Computed values

Compound	Symmetry	observed	Theory	Volume [Å³ per atom]
monoclinic Ca(ClO4)2	C2/m, no. 12	Ca(ClO4)2 (Pbca): volume = 13.46 Å³/atom (295 K, diffraction)	r²SCAN	15
monoclinic BaP2O6	C2, no. 5	BaP2O6 (P212121): volume = 13.95 Å³/atom (293 K, diffraction)	r²SCAN	15
orthorhombic Ca2Ni3Ge2Si2	Cmcm, no. 63	-	r²SCAN	16
hexagonal SrCd2	P6/mmm, no. 191	SrCd2 (Imma): volume = 28.46 Å³/atom (diffraction)	r²SCAN	30
orthorhombic SrPd2Cd	Pnma, no. 62	-	r²SCAN	23
triclinic CuV2O6	P-1, no. 2	-	r2SCAN+U	12
Na2PdSb2	Cmcm	-	HSEsol	26
monoclinic Sc3BeZn2Al3	C2/m, no. 12	-	r²SCAN	17